First-principles data

Task: estimate the r2SCAN result for a 2D slab of NpO5Te.
Answer: average two-dimensional elastic modulus E2D 61.98 N/m and maximum spin magnetic moment on a single atom 0.782 μ_B

Q: What does MS2 give for a 2D slab of HfSe8Ti2Zr (uniaxial ΔL/L0 = -0.5% along the in-plane direction orthogonal to a shortest lattice vector)?
A: The valence band maximum below the vacuum level is 5.48 eV.

Q: What does r2SCAN give for O11Ta2Y4 [P-1]?
A: The density is 6.922 g/cm3, the ⟨dNN⟩ is 2.062 Å, the a is 6.352 Å, the lattice constant b is 7.375 Å, the cell parameter along the c axis is 9.151 Å and the avg. 1NN shell distance (Y site) is 2.309 Å.

Task: estimate the r2SCAN+SOC result for ZrRhGa [P-62m].
Answer: density of electronic states g(E) within roughly 0.2 eV on either side of the Fermi level 0.564 states/eV per atom

Q: What does r2SCAN+D3(BJ) give for Pt2S3Se3Ta [Cm]?
A: The d_min(Ta–first shell) is 2.329 Å and the maximum first-shell bond length around tantalum is 3.033 Å.

Q: What does HSE06 give for NbNi7 [Fm-3m] (remark: doubtful: the cells may be in different spin or electronic states, so their differences needn't come from the stated change)?
A: The density of electronic states g(E) within roughly 0.2 eV on either side of the Fermi level is 0.407 states/eV per atom, the spin polarisation near the Fermi level is -25.05 % and the maximum spin magnetic moment on a single atom is 1.329 μ_B.

Q: What does LDA give for AgGaO8SSe [C2/m] (C2/m configuration, 100% heteroatomic pairs)?
A: The effective mass of electrons is 0.50 m₀.

Q: What does PBEsol give for NbSi2Zr2 [P4/mbm] (-3.6% strain along [110], no Poisson relaxation)?
A: The density of electronic states g(E) within roughly 0.2 eV on either side of the Fermi level is 0.404 states/eV per atom, the E_strained − E_unstrained is 25.09 meV/atom and the axial stress under uniaxial loading (tensile positive) is -12.90 GPa.

Q: What does r2SCAN give for Bi2Ge2Te5 [Cm]?
A: The cell volume per atom is 33.4 Å^3/atom.

Task: estimate the r2SCAN result for HfLi4Sc5 [P4/mmm].
Answer: density 3.292 g/cm3, ⟨dNN⟩ 3.046 Å, a 3.333 Å, cell parameter along the c axis 19.57 Å and mean distance d_avg of the 8 nearest atoms from the Li site 3.043 Å

Q: What does HSE06 give for fluorite-type SiO2 [Fm-3m]?
A: The cell volume per atom is 7.6 Å^3/atom.
Experiment gives SiO2 (P3221) a volume of 12.56 Å³/atom (diffraction).

Q: What does HSE06+D3(BJ) give for rhombohedral ErFO?
A: The computed band gap Eg is 5.99 eV.

Q: What does LDA give for Ag2Ca3Ir2N2Sr [Pmma] (remark: doubtful: it includes the strain energy of another functional's geometry)?
A: The energy per atom referenced to the Fmmm atomic arrangement is -6.093 meV/atom.

Task: estimate the MGGAC result for Cu2S2SnTe [Imm2].
Answer: hole conductivity effective mass (directional harmonic mean) 0.358 m₀

Q: What does rev-vdW-DF2 give for Sb2Sc2Se3Te3 [R3m]?
A: The cell volume per atom is 27.8 Å^3/atom.

Task: estimate the LAK result for TaNbCo2Ag4 [P-4m2] (remark: doubtful: it includes the strain energy of another functional's geometry).
Answer: formation energy per atom 0.69 eV/atom

Q: What does OFR2 give for Se8Sn2TiW [C2/m] (remark: doubtful: it includes the strain energy of another functional's geometry)?
A: The formation energy per atom is -0.53 eV/atom.

Q: What does SevenNet-0 (machine-learned potential) give for B2Fe2Ni [P4/mbm] (remark: without LO-TO splitting)?
A: The ω_max(Γ) is 735 cm-1.

Q: What does HSE06 give for AuCu2GaS4 [Ama2] (remark: doubtful: it includes the strain energy of another functional's geometry)?
A: The formation energy per atom is -0.28 eV/atom.

Q: What does r2SCAN give for CdHgSe2 [P3m1]?
A: The formation energy per atom is -0.49 eV/atom.

Q: What does PBEsol give for LaLuO3 [Pnma] (-2.4% biaxial strain in the (100) plane) (remark: doubtful)?
A: The effective mass of electrons is 1.78 m₀.

Task: estimate the PBEsol result for Cd2GaInPt4 [P4/mmm].
Answer: cell volume per atom 16.3 Å^3/atom

Q: What does PET-MAD-S 1.6 (machine-learned potential) give for GeTi2 [I4/mcm]?
A: The formation energy per atom is -0.60 eV/atom.

Q: What does r2SCAN+rVV10 give for Br5HfIK2 [I4mm] (remark: doubtful)?
A: The hole conductivity effective mass (directional harmonic mean) is 0.874 m₀.